DFT results

In the lab, GaP (F-43m) shows a volume of 20.24 Å³/atom (diffraction). According to DFT (LDA), 3C-gallium(III) phosphide has a V/N of 20 Å^3/atom.
According to SevenNet-l3i5 (machine-learned potential), strontium titanium ruthenium oxide (Sr2TiRuO6) (I4/m) (remark: without LO-TO splitting) has an ω_max(Γ) of 742 cm-1.
According to DFT-PBEsol, TaNbAl6 intermetallic (C2/m) has a smallest first-neighbour distance of aluminum of 2.702 Å and a maximum first-shell bond length around aluminum of 2.869 Å.
At the DFT-r2SCAN level, Mg3Zn3S5Se (P3m1) shows a formation energy per atom of -1.3 eV atom⁻¹.
At the DFT (LDA) level, Ni7AuIn4 (P-6m2) (at 8 GPa) shows a density of electronic states g(E) within roughly 0.4 eV on either side of the Fermi level of 0.632 states/eV per atom.
At the PW91 level, Cu6GaPb intermetallic (Pmm2) (-1% uniaxial strain parallel to [100]) shows a density of electronic states g(E) within roughly 0.2 eV on either side of the Fermi level of 0.290 states/eV per atom.
At the DFT-PBEsol level, zinc ruthenium phosphide (ZnRuP2) (R3m) (ε_biax = +0.8% in the (0001) plane) shows a (0001) out-of-plane strain of -0.828 %.
According to DFT (LDA), LaYO3 (lanthanum yttriate) (P-3m1) (ε_biax = +2.4% in the (0001) plane) has a (0001) out-of-plane strain of -3.451 %.
According to AM05, hafnium tantalum niobium nitride (HfTaNb2N4) (P3m1) (remark: doubtful: it includes the strain energy of another functional's geometry) has a formation energy per atom of -1.4 eV atom⁻¹.
According to DFT-PBEsol, Al3In3P4As2 (Cm) (ε_biax = +0.8% in the (010) plane) has a V/N of 24 Å^3/atom.
At the AM05 level, W4Cr (R-3m) (-1% biaxial strain in the (11-20) plane) shows a density of electronic states g(E) within roughly 0.2 eV on either side of the Fermi level of 0.542 states/eV per atom.
According to DFT-PBEsol, Mn2SiO4 (manganese(II) orthosilicate) (Fd-3m) (at the lattice parameters of Co2SiO4) has a total magnetic moment per atom of 1.3 μ_B/atom.